Crystal	Symmetry	System	measured	Functional	Remark	Result
W2IrPtNi2	P4mm	on the lattice of W2CoPtNi2	-	r2SCAN	doubtful	DOS near EF (about ±0.2 eV) 0.911 states/eV per atom
Ge4Sb2S7	No. 166	-1% uniaxial strain along [1-100]	-	HSE06	-	theoretical Eg 0.55 eV
AlB2-type VB2	-	-	volume 7.93 Å³/atom (295 K, diffraction)	r2SCAN	-	V/N 7.8 Å3/atom
PdPt3Ga8	No. 221	-	-	SevenNet-l3i5 (machine-learned potential)	-	bulk modulus B0 92 GPa
Pu4BiPb3	Pm-3m	-	-	PET-OMat-S (machine-learned potential)	not the ground state	V/N 33.0 Å3/atom
K2BaIrO4	I-4m2	+2% biaxial strain in the (001) plane	-	M06-SX	-	theoretical Eg 3.02 eV
Na2MgH4	I4/mmm	-	-	AM05	-	bulk modulus B0 30 GPa
Ca2AlTaO6	No. 225	on the lattice of Sr2AlTaO6	-	PBEsol	doubtful	hole effective mass (harmonic mean over directions) 1.149 mₑ
Y2Fe3CoGe4	No. 21	-	-	MACE-MPA-0 (machine-learned potential)	-	bulk modulus B0 116 GPa
Na2MnSiSe4	No. 81	-	-	r2SCAN	-	theoretical Eg 2.18 eV
BaSbO3	No. 12	-	-	LDA	-	heat of formation -2.38 eV/atom
Mg2TaO3	No. 164	-	-	r2SCAN-L	-	theoretical Eg 0.00 eV
Pd5Ni4	No. 71	+1% uniaxial strain along [100]	-	MEAM (force field)	-	V/N 13.3 Å3/atom
Au6NiBi	P4/mmm	on the lattice of Pd6NiBi	-	HSE03	-	DOS near EF (about ±0.2 eV) 0.264 states/eV per atom
BeMg3Se2Te2	Pmm2	-	-	PBEsol	-	V/N 26.8 Å3/atom
BaCaZnS3	No. 63	-	-	HLE16	-	theoretical Eg^dir 3.440 eV
Ga5AsSe4	Immm	-	-	MACE-MPA-0 (machine-learned potential)	-	V/N 20.9 Å3/atom
Ru4Ag2CuNi5	No. 8	Cm order with 33% unlike pairs	-	PET-OMat-S (machine-learned potential)	-	ΔE relative to the Cm ordered structure (44% unlike pairs) 2.262 meV per atom
C12H8N2O4	P-1	-	-	HSE06+D3	-	theoretical Eg^dir 3.600 eV
Cu5SnSi	P4/mmm	-2% uniaxial strain along [110]	-	PET-OMat-S (machine-learned potential)	-	V/N 14.2 Å3/atom
Cd2Ge2Sb3P	No. 5	on the lattice of Zn2Ge2Sb3P	-	HSE06	-	theoretical Eg 0.92 eV
Ge2H6O2S	Cmcm	-1.5% uniaxial strain along [010]	-	GW (G₀W₀@HSE06)	-	theoretical Eg 5.65 eV
Sc3InGaN5	No. 44	-	-	rMS-RPBEl	-	V/N 11.6 Å3/atom
SmFe2C2	No. 139	-	-	PBEsol+DMFT	-	largest persistent d-electron local moment in the paramagnet 0.132 μ_B; largest equal-time local magnetic moment of any d shell 1.690 μ_B; effective mass enhancement 1.207
Ba2CdOsO6	No. 225	-	-	r2SCAN	-	V/N 14.6 Å3/atom
MnRu2Ga	No. 166	+1.5% biaxial strain in the (10-10) plane, other dimensions held	-	PBEsol	-	theoretical Eg 0.00 eV
GaAlBAs2P	No. 1	P1 order with 56% unlike pairs	-	PET-OMat-S+D3(BJ) (machine-learned potential)	-	V/N 18.6 Å3/atom
LuNi5	No. 191	-	-	WC	-	DOS near EF (about ±0.2 eV) 1.171 states/eV per atom; spin polarization near EF -10.27 %; maximum local spin moment 0.268 μ_B
Ta2Co2Al	P4/mbm	+3% biaxial strain in the (001) plane	-	PET-OMat-S (machine-learned potential)	-	strain energy 21.32 meV per atom; mean in-plane normal stress in the tension-positive convention 7.529 GPa
Ni3Sn-type Ni3In	-	-	formation enthalpy -47.1 kJ/mol (at 298 K)	PBEsol	-	heat of formation -0.09 eV/atom
La3Cu3Sb4	I-43d	-	a = 9.83 Å	r2SCAN	-	lattice constant a 9.887 Å; density 7.521 g cm⁻³; mean nearest-neighbour distance 2.827 Å; minimum first-shell distance around Cu 2.741 Å; distance from copper to the furthest atom in its first coordination sphere 3.027 Å
SiGe	No. 115	-	-	PBEsol	-	bulk modulus B0 82 GPa